DFT results

formula, symmetry, case, functional, remark, result, measured
T1-Mo5Si3, -, -, HSEsol, -, formation energy per atom -0.44 eV atom⁻¹, formation enthalpy -285 kJ/mol (298 K)
weissbergite (TlSbS2), "P-1, triclinic", -, PBE, "of the electrons alone, at long wavelengths", index of refraction 2.97; optical birefringence 0.710, -
Cs4 Ge1 P4 Se12, "Pca21, orthorhombic", structure relaxed with r2SCAN+rVV10, LC-ωPBE, -, calculated direct band gap 6.83 eV, -
Cs1 I1 O3, "R3m, rhombohedral", -, PBE, -, calculated band gap 3.18 eV, band gap 4.2 eV (powder)
nickel boride Ni3B, "Pnma, orthorhombic", -, PBE, -, average volume per atom 9.5 Å³/atom, "volume 9.48 Å³/atom (293 K, diffraction)"
Mn7 O12 Si1, "I41/acd, tetragonal", -, B3LYP, -, bulk modulus B_0 180 GPa, -
Ni2 O4 Si1, "Fd-3m, cubic", -, rev-vdW-DF2, -, polycrystalline shear modulus G 89.9 GPa; polycrystalline Young's modulus E 236 GPa; Poisson's ratio (polycrystalline average) 0.311; single-crystal elastic constant C11 339 GPa; single-crystal elastic constant C12 143 GPa; single-crystal elastic constant C13 143 GPa, "shear modulus 106 GPa (spinel, single crystal, 298 K), C11 366 GPa (spinel, single crystal, 298 K), C12 155 GPa (single crystal, 293 K, Brillouin spectroscopy); Ni2 O4 Si1 (olivine, Pnma): Poisson's ratio 0.29 (single crystal, 298 K, Hill average of single-crystal constants, Brillouin scattering)"
inverse Heusler Fe2CoGa, -, -, PBE, -, net spin moment 1.33 μB/atom, "Fe2CoGa (L2_1, Fm-3m): saturation moment per atom 1.27 μB"
Al2Mo3O12, P21/c, -, r2SCAN+D3, D3 may have made this false, average volume per atom 14.5 Å³/atom, -
L12 HfRh3, -, -, r2SCAN, -, formation energy per atom -0.78 eV atom⁻¹, -
pyrope (Mg3Al2Si3O12), -, -, HSE06+D3, the highest of several, Γ-point LO phonon wavenumber 1084 cm^-1, -
CdI2-type CoBr2, -, -, PBEsol, -, formation energy per atom -0.27 eV atom⁻¹, "formation enthalpy -0.7452 eV/atom (hexagonal, 298 K)"
layered LiVO2, -, -, PBE, -, average volume per atom 8.8 Å³/atom, -
benitoite (BaTiSi3O9), -, -, HSE06, -, bulk modulus B_0 119 GPa, "bulk modulus 117.9 GPa (benitoite, low-pressure hexagonal, single crystal, single-crystal X-ray diffraction compression)"
Ni3P, I-4, -, r2SCAN, -, cell parameter a 8.871 Å; lattice constant c 4.321 Å, "a = 8.954 Å (Ni3P type, 298 K, powder XRD)"
B1 Na1 O2, "R-3c, rhombohedral", -, optB88-vdW, -, average volume per atom 10.8 Å³/atom, volume 11.08 Å³/atom (diffraction)
orthorhombic LuFeO3, -, -, r2SCAN, -, average volume per atom 10.9 Å³/atom, volume 10.94 Å³/atom (diffraction)
rhenium chloride ReCl3, "R-3m, rhombohedral", -, optB88-vdW, -, formation energy per atom -0.90 eV atom⁻¹, formation enthalpy -264 kJ/mol (298 K)
NbF5, C2/m, -, vdW-DF2, -, formation energy per atom -3.35 eV atom⁻¹, "formation enthalpy -1813.8 kJ/mol, or -3.1331 eV/atom (298 K)"
Mg2Pb, Fm-3m, -, LAK, -, bulk modulus B_0 35 GPa, bulk modulus 38.6 GPa
ferroelectric LiNbO3, -, -, BEEF-vdW, -, single-crystal elastic constant C33 205 GPa; single-crystal elastic constant C44 41.5 GPa; single-crystal elastic constant C66 58.4 GPa, "C33 242 GPa (single crystal, 298 K), C44 60 GPa (single crystal, constant field), C66 75 GPa (single crystal)"
Fe2BP3O12, P63/m, -, LAK, -, formation energy per atom -2.30 eV atom⁻¹, -
GdPdBi, F-43m, -, rev-vdW-DF2, -, cell parameter a 6.726 Å, "a = 6.691 Å (300 K, powder X-ray diffraction)"
HfMo2 intermetallic, "Fd-3m, cubic", -, r2SCAN, -, average volume per atom 17.9 Å³/atom, volume 17.90 Å³/atom (diffraction)
delafossite CuInO2, "R-3m, rhombohedral", -, B3LYP, -, calculated direct band gap 2.77 eV, -
siderite (FeCO3), "R-3c, rhombohedral", -, PBE0, -, single-crystal elastic constant C33 141 GPa; single-crystal elastic constant C44 36.4 GPa; single-crystal elastic constant C66 50.3 GPa, "C33 125 GPa (by Brillouin spectroscopy), C44 41 GPa (by Brillouin spectroscopy), C66 59 GPa (give or take 3, by Brillouin spectroscopy)"
orthorhombic PdSe2, -, -, r2SCAN+rVV10, -, calculated band gap 0.00 eV, band gap 0.4 eV (thermal gap)
wolframite-type MnMoO4, P2/c, -, r2SCANh, in its own antiferromagnetic order, net spin moment 0.00 μB/atom, -
GdMnO3, Pnma, -, B3LYP, -, calculated direct band gap 2.57 eV, -
SrZrO3, Pnma, -, BEEF-vdW, -, average volume per atom 14.3 Å³/atom, volume 13.79 Å³/atom (diffraction)
potassium copper thorium sulfide K3Cu3Th2S7, "Cmcm, orthorhombic", at the r2SCAN geometry, r2SCANh, -, calculated direct band gap 2.25 eV, "optical gap 2.49 eV (at an unstated temperature, by optical spectroscopy)"
Hf3Ge2, P4/mbm, -, r2SCAN+D4, -, formation energy per atom -0.77 eV atom⁻¹, -